Calculated properties

According to HSE06, ZnAl2Se4 [I-42m] (+1% biaxial strain in the (110) plane) has a theoretical band gap E_g of 2.93 eV. Measurements on unstrained ZnAl2Se4 (I-4) find a band gap of 3.52 eV (13 K, optical energy gap).
According to r2SCAN, Ge1 In2 S1 [R3̄m] (in the unit cell of In₂SiS) has a lowest q = 0 optical phonon frequency ν_opt (minus sign if imaginary) of 89.46 cm-1.